First-principles data

SrAu2 (No. 227) by revTPSS → cell volume per atom 22.5 Å3/atom; vs experiment: SrAu2 (Imma): volume = 24.15 Å³/atom (diffraction)